Computed values

MACE-MPA-0 (machine-learned potential) gives Zn2InAl3 in Fmm2 an E_form of 0.11 eV/atom. DFT (PBE) predicts that Ga5AlP6 in Cm has a calculated direct band gap of 1.839 eV. rev-vdW-DF2 gives CoPt2NiSi2 in R3m (external pressure of 20 GPa) an atomic volume of 12.7 Å³/atom. SevenNet-l3i5 (machine-learned potential) predicts that ordered Na0.5Li0.5S in P63/mmc (remark: without LO-TO splitting) has a maximum zone-center phonon frequency (no LO-TO splitting) of 373 cm-1. DFT (PBEsol) predicts that CdZnS2 in P3m1 has a calculated density of 4.580 g/cc, a mean nearest-neighbor separation of 2.373 angstrom, an a-axis lattice constant of 3.937 angstrom, a lattice parameter c of 6.532 angstrom and a min. NN distance for Cd of 2.485 angstrom. DFT (PBEsol) gives ZrTaNbN3 in Amm2 (+0.75% axial strain in the [100] direction) a longest Zr–neighbour distance in the first coordination sphere of 2.296 angstrom and a ⟨ε_⊥⟩ of -0.163 %. DFT (PBE) gives ordered In0.75Ga0.25P in R3m a calculated density of 4.459 g/cc, a mean nearest-neighbor separation of 2.503 angstrom, an a-axis lattice constant of 4.135 angstrom, a lattice parameter c of 40.59 angstrom and a ⟨d_NN⟩ (P site, 4-fold coordination) of 2.535 angstrom. AM05 gives ordered Cd0.5Zn0.5Se in R3m an E_form of -0.56 eV/atom. PET-MAD-S 1.6 (machine-learned potential) gives a sheet of PI3 (remark: without LO-TO splitting) a maximum zone-center phonon frequency (no LO-TO splitting) of 288 cm-1. DFT (PBEsol) gives ordered CoGe0.5Si0.5 in P21 (+2.4% axial strain in the [001] direction) a lowest optical phonon frequency at Γ (imaginary shown as negative) of 113.8 cm-1. DFT (PBEsol) gives Hf3WO8 in Pmmm ((001) in-plane biaxial strain of +3%) a longest O–neighbour distance in the first coordination sphere of 2.703 angstrom and an out-of-plane strain normal to (001) of -2.941 %. DFT (PBE) predicts that Pb2GeSi5 in Cm (on the lattice of Sn2GeSi5) (remark: doubtful) has a density of states N(E) averaged over approximately E_F ± 0.2 eV of 0.085 states/eV per atom. r2SCAN meta-GGA predicts that Mo3AlC2 MAX phase ((0001) in-plane biaxial strain of +1.2%) has an a-axis lattice constant of 3.085 angstrom, a lattice parameter c of 18.33 angstrom, a calculated density of 7.447 g/cc, a mean nearest-neighbor separation of 2.233 angstrom, a smallest first-neighbour distance of molybdenum of 2.094 angstrom and a longest Mo–neighbour distance in the first coordination sphere of 2.202 angstrom. DFT (PBE) gives MoSiC2 in P63mc (+2% biaxial (0001) strain at constant perpendicular cell length) (remark: without LO-TO splitting) a maximum zone-center phonon frequency (no LO-TO splitting) of 704 cm-1. HSE06@PBE gives W3MoTe8 in P-6m2 (+1.5% biaxial strain in the (0001) plane) a calculated direct band gap of 1.305 eV. r2SCAN meta-GGA predicts that a nanosheet of Hf2TiSnS8 (both in-plane lattice constants changed by +3.2%) has an EA of 5.79 eV. HSE06@PBE predicts that ordered In0.5Al0.5P0.5Sb0.5 in Pmm2 (-1% axial strain in the [001] direction) has a calculated direct band gap of 0.894 eV. GW (G0W0 from PBEsol) predicts that HfSiO4 (hafnium silicate) in I-4m2 has a calculated E_gap of 6.23 eV. When HfSiO4 (amorphous) is measured, the band gap is 6.0 eV. DFT-LDA predicts that InSc2AlO6 in R3 (+1.5% biaxial strain in the (0001) plane, other dimensions held) has a mean nearest-neighbor separation of 1.979 angstrom, a smallest first-neighbour distance of scandium of 2.035 angstrom and a longest Sc–neighbour distance in the first coordination sphere of 2.196 angstrom. DFT (PBE) predicts that ordered Mg0.5Cd0.5S0.75Se0.25 in Cmmm has a calculated E_gap of 0.00 eV. r2SCAN meta-GGA predicts that MnFe2 in Fmmm (-4.5% biaxial strain in the (001) plane) has a net spin moment of 1.82 μB per atom. DFT-LDA gives SiSe2 (silicon diselenide) in I-42d an atomic volume of 24.3 Å³/atom. In experiments on SiSe2 (Ibam), the volume is 28.28 Å³/atom (diffraction). PBE+D3(BJ) gives InS (indium monosulfide) in C2/m a m_e* of 0.27 m0. Experiment gives InS (orthorhombic, Pnnm) an electron mass of 0.4 m_e. PET-OMat-S (machine-learned potential) predicts that Zr3CN in R3c ((0001) in-plane biaxial strain of +2%) has an energy difference ΔE with respect to the unstrained lattice of 12.24 meV/atom and an average in-plane stress (σ_xx + σ_yy)/2 (tensile > 0) of 6.485 GPa.